When monoclinic TiZr4N5 in C2/m, monoclinic (under biaxial strain of +3% in the (001) plane) is calculated with GGA-PBE (remark: doubtful), the energy relative to the unstrained cell is 30.34 meV/atom. We ran GGA-PBEsol on trigonal Zn3CdMg2S6 in P3m1, trigonal and found that its volume is 21.2 Å³ per atom. We ran r²SCAN on monoclinic ReGe2 in C2/m, monoclinic and found that its shear modulus (Hill average) is 105.2 GPa, its Young's modulus (Hill average) is 262.0 GPa, its Poisson's ratio (Hill average) is 0.246, its longitudinal speed of sound in a polycrystal is 5.232 km/s, its transverse speed of sound in a polycrystal is 3.037 km/s and its elastic Debye temperature is 397.4 K. When half-Heusler ScPtSb in F-43m is calculated with MACE-MPA-0 (machine-learned potential), the volume is 21.6 Å³ per atom. When monoclinic MoW in P2_1/m, monoclinic is calculated with MS2 (remark: doubtful: it includes the strain energy of another functional's geometry), the formation energy is 0.00 eV per atom. When Pt3NiSi4 in R3 is calculated with MACE-MPA-0 (machine-learned potential), the volume is 14.0 Å³ per atom. We ran PET-MAD-S 1.6 (machine-learned potential) on monoclinic Ni5Ge3 in C2/c, monoclinic and found that its volume is 12.1 Å³ per atom. When trigonal Ga2InBiO6 in P-3m1, trigonal is calculated with HSE06, the theoretical smallest direct gap is 3.070 eV. We ran r²SCAN on 2H-AgNiO2 in P63/mmc and found that its volume is 11.3 Å³ per atom. Experiment gives AgNiO2 (R-3m) a volume of 11.45 Å³/atom (diffraction). We ran r²SCAN on a 2D sheet of tantalum disulfide (TaS2) and found that its work function is 6.07 eV. When hexagonal Ni2Pd in P6_3/mmc, hexagonal is calculated with EAM (force field), the lowest optical phonon at the zone centre (negative if imaginary) is -79.65 cm⁻¹. We ran HSE06@PBE on orthorhombic ZrHf3O8 in Amm2, orthorhombic and found that its theoretical smallest direct gap is 6.514 eV. When tetragonal V2TaK3O9 in P4/mmm, tetragonal is calculated with r²SCAN, the theoretical band gap is 0.26 eV. When TaRu2Al in P4/mmm is calculated with GGA-PBEsol (remark: doubtful: it includes the strain energy of another functional's geometry), the formation energy is -0.64 eV per atom. When cubic tungsten (W) in Im-3m, cubic (under biaxial strain of -1.5% in the (001) plane) is calculated with GGA-PBE, the volume is 15.8 Å³ per atom. Measurements on unstrained W (Im-3m) find a volume of 15.85 Å³/atom (298 K, diffraction). When Ga5Al3N8 in P3m1 (-0.5% uniaxial strain along [1-100]) is calculated with GGA-PBEsol, the electron effective mass is 0.23 electron masses.